1. AgTaCl6 (space group R-3), at 0.5 GPa: LDA (VWN) calculated Eg (direct) 1.924 eV
2. cubic perovskite CsMgCl3 (space group Pm-3m), at 4 GPa: GGA-PBEsol calculated Eg (direct) 4.798 eV; vs measured: CsMgCl3 (P63/mmc) at ambient pressure: band gap 8.5 eV
3. diindium pentatelluride (space group I4/m): GGA-PBEsol calculated Eg (direct) 0.838 eV
4. RbNbO3 (space group R3m): GGA-PBEsol calculated Eg (direct) 3.220 eV
5. NaRhSe2 (space group R-3m): mBJ calculated Eg (direct) 1.540 eV
6. inverse spinel zinc orthostannate (space group Imma): HSE06 hybrid DFT calculated Eg (direct) 2.801 eV
7. YAgSn2S4 (space group P2/m), -1% uniaxial strain along [001]: TASK calculated Eg (direct) 1.554 eV
8. Ge8SSe3Te4 (space group R-3m): HSE06 hybrid DFT calculated Eg (direct) 0.456 eV, mh* (harmonic average over directions) 0.039 m₀
9. SbN9 (space group R-3), at 6 GPa: evGW@r²SCAN calculated Eg (direct) 4.240 eV
10. BaLuO6Br (space group P312), at 9 GPa: HSE03 calculated Eg (direct) 2.820 eV
11. BaSnO2 (space group Pmmn), on the lattice of SrSnO2: HSE06 hybrid DFT calculated Eg (direct) 1.989 eV
12. AlB2N3 (space group I-4m2), at 6 GPa: r2SCAN meta-GGA calculated Eg (direct) 4.184 eV
13. CdHg3ZnSe5 (space group Imm2): B3PW91 calculated Eg (direct) 0.743 eV
14. Li4OCl2 (space group I4/mmm): HSE06 hybrid DFT calculated Eg (direct) 7.112 eV
15. ordered In0.2Al0.8Sb (space group I-4), on the lattice of GaAl4Sb5: r2SCAN meta-GGA calculated Eg (direct) 1.918 eV
16. In2GaAlO6 (space group P-6m2), at 20 GPa: r2SCAN meta-GGA calculated Eg (direct) 3.503 eV
17. ordered Ga0.75Al0.25P (space group R3m), -1.6% uniaxial strain along [0001]: HSEsol calculated Eg (direct) 2.336 eV
18. Cu2GaBS4 (space group I-4): r²SCAN+D3(BJ) calculated Eg (direct) 2.201 eV
19. AgIF6 (space group Fm-3m): HSE06 hybrid DFT calculated Eg (direct) 4.111 eV
20. MgHg3S2Te2 (space group Pm), +0.8% biaxial strain in the (001) plane: MN15 (remark: doubtful: the run may have ended in a false, metastable or unconverged electronic or spin state) calculated Eg (direct) 0.311 eV
21. Hf2Zr2S3Se5 (space group P3m1), +3% biaxial strain in the (0001) plane, other dimensions held: TASK calculated Eg (direct) 1.880 eV
22. Mg3Al2O6 (space group R3m): HSE06 hybrid DFT calculated Eg (direct) 5.474 eV
23. LaInTe2 (space group R3m), +2% uniaxial strain along [11-20]: r2SCAN meta-GGA calculated Eg (direct) 1.768 eV
24. InAl2PAs2 (space group I-4m2): GW (G₀W₀@PBE) calculated Eg (direct) 1.970 eV